First-principles data

orthorhombic K$_2$O$_3$Si [Cmcm, #63] by HSE06 → formation energy -2.38 eV/atom [measured: K2O3Si (phase not stated): formation enthalpy -365.9 kcal/mol (298 K)]
SrTa2O6 [P-31m] by r2SCAN → magnetic moment 0.00 μB/atom
tetragonal AlBr$_3$CaLa$_2$ [P4/mmm, #123] by r2SCAN+rVV10 → density 4.24 g/cm³, cohesive energy 4.17 eV/atom, states at Fermi level 0.193 per eV per atom
monoclinic AlHMo$_8$Si$_7$Tc$_{16}$ [Cm, #8], without spin polarization by r2SCAN → volume 13.6 Å³/atom
MnP-type GePt by r2SCAN+rVV10 → shear modulus 66 GPa, Young's modulus 175 GPa
monoclinic AlGa$_2$Ge$_5$Pt$_8$(011) [Pm, #6], slab: large by RPBE → adsorption energy of O by RPBE 0.71 eV, adsorption energy of CO by RPBE -0.61 eV, adsorption energy of O less that of CO by RPBE 1.32 eV
tetragonal Ba$_4$Cu$_5$NbO$_{14}$Sm$_2$ [P4/mbm, #127], O$_{i}$ by r2SCAN (remark: 4f moments left out) → binding energy of one added O atom 1.15 eV, volume that one added O atom takes up 0.1 Å³, change of the cell's net moment with one O atom added 0.00 μB, size of the change of volume on adding one O atom 0.1 Å³
monoclinic Hf$_5$MoN$_6$ [C2/m, #12], H$_{i}$ by r2SCAN → binding energy of one added H atom -1.10 eV, volume that one added H atom takes up 4.2 Å³, change of the cell's net moment with one H atom added 0.00 μB
rhombohedral AsInSbTe$_2$Y$_3$ [R3m, #160] by r2SCAN → mean surface energy of the equilibrium shape 0.29 J/m², share of the equilibrium shape on its main form of face 59 %, flatness of the equilibrium shape 3.56, elongation of the equilibrium shape 1, sphericity of the equilibrium shape 0.69, formation energy of a 5 nm particle -1.272 eV per atom
orthorhombic Co$_2$GeMn$_2$Ni$_2$Sn [Pmmm, #47] by r2SCAN → magnetic moment 1.35 μB/atom
orthorhombic As$_3$B$_4$P [Pmn2$_1$, #31] by the study of doping limits (r2SCAN+rVV10, against HSE06's band edges) → p-type doping limit above the valence-band top -1.23 eV, n-type doping limit below the conduction-band bottom -0.11 eV
orthorhombic Au$_2$S$_4$SnSr [C222$_1$, #20] by an optimally tuned hybrid with spin-orbit coupling → theoretical band gap 1.60 eV
monoclinic RhSm$_4$Sn$_4$ [C2/m, #12] by r2SCAN → density 8.13 g/cm³, energy above competing phases 15 meV/atom, states at Fermi level 0.52 per eV per atom
rhombohedral BaCaIN [R3m, #160] by DD-RSH-CAM with spin-orbit coupling → theoretical band gap 3.18 eV
pseudowollastonite-type BaGeO$_3$ by r2SCAN → theoretical band gap 4.29 eV
orthorhombic HfN$_2$Zn [Pna2$_1$, #33] by HSE06 → theoretical band gap 3.70 eV
BaPbAlTaO6 [F-43m], (110) surface by r2SCAN (remark: may be polar) → surface energy 2.98 J/m2
tetragonal AsIr$_6$Mn$_7$Na [P4/nmm, #129] by r2SCAN → density 12.35 g/cm³, energy above competing phases 17 meV/atom, cohesive energy 5.12 eV/atom, states at Fermi level 0.41 per eV per atom
Hf2N2Te [P42/mmc] by HSE06 → theoretical least direct gap 1.56 eV, theoretical band gap with spin-orbit coupling 1.27 eV
GdHf6TaO16 [P1] by r2SCAN → volume 11.8 Å³/atom
CuNiTe [P4/nmm] by r2SCAN → formation energy -0.05 eV/atom
triclinic O$_9$V$_5$ [P-1, #2] by r2SCANh → volume 11.1 Å³/atom [measured: volume 10.00 Å³/atom (diffraction)]
tetragonal Bi$_2$HfPd$_5$ [I4/mmm, #139] by r2SCAN → magnetic moment 0.00 μB/atom
orthorhombic Mo$_7$S$_{13}$ [Pmma, #51] by r2SCAN+D4 → formation energy -0.90 eV/atom
Ca3BeCdAs2S2 [R-3m] by HSE06 → theoretical band gap 1.28 eV
monoclinic AlB$_2$GaO$_6$ [P2/c, #13] by HSE06 → theoretical least direct gap 7.05 eV, theoretical band gap with spin-orbit coupling 7.04 eV
trigonal Br$_{16}$H$_2$Mg$_9$O$_2$S$_{24}$W$_{12}$ [P3, #143] by r2SCAN → formation energy -1.27 eV/atom
tetragonal N$_3$Nb$_2$(101) [P-4m2, #115] by r2SCAN → surface energy 1.64 J/m2
ZnUO4 (zinc uranate) [Cmmm] by r2SCAN → theoretical least direct gap 2.13 eV
orthorhombic AlRaSbTe$_2$Zn [P222$_1$, #17] by r2SCAN+D4 → bulk modulus 42 GPa
Ni4Pd5 [Immm] by r2SCAN → magnetic moment 0.59 μB/atom
AuSi7(P2O7)8 [P-1] by HSE06 → volume 11.8 Å³/atom